{"formula": "Ca2P2Sr", "sg": "P-3m1", "xc": "AM05", "remark": "without LO-TO splitting", "ω_max(Γ) [cm^-1]": 259}
{"formula": "HfSb2 (hafnium diantimonide)", "sg": "P4/nmm", "case": "+2.25% shear strain between [110] and [001]", "xc": "PET-OMAD-S (machine-learned potential)", "remark": "without LO-TO splitting", "ω_max(Γ) [cm^-1]": 204}
{"formula": "half-Heusler titanium cobalt antimonide", "sg": "F-43m", "case": "+0.75% biaxial strain in the (001) plane", "xc": "PBEsol", "remark": "without LO-TO splitting", "ω_max(Γ) [cm^-1]": 262, "measured": "unstrained TiCoSb (half-Heusler, F-43m): highest zone-centre phonon 264 cm⁻¹ (300 K, Raman spectroscopy)"}
{"formula": "Zr3PdAu5Al3", "sg": "Imm2", "xc": "EAM (force field)", "remark": "without LO-TO splitting", "ω_max(Γ) [cm^-1]": 207}
{"formula": "Hf4InN2Pt", "sg": "P-6m2", "xc": "PET-OMat-S (machine-learned potential)", "remark": "without LO-TO splitting", "ω_max(Γ) [cm^-1]": 499}
{"formula": "Ga2S2Te", "sg": "I41md", "case": "+3% uniaxial strain along [100]", "xc": "r2SCAN", "remark": "without LO-TO splitting", "ω_max(Γ) [cm^-1]": 380}
{"formula": "As5B2Ga2In", "sg": "R3m", "xc": "PBEsol", "remark": "without LO-TO splitting", "ω_max(Γ) [cm^-1]": 627}
{"formula": "GeSi", "sg": "P3m1", "case": "at 1.5 GPa", "xc": "Tersoff (force field)", "remark": "without LO-TO splitting", "ω_max(Γ) [cm^-1]": 456, "measured": "Si0.5Ge0.5 (diamond-type random alloy, Fd-3m): highest zone-centre phonon 490 cm⁻¹ (film, 300 K, Raman scattering)"}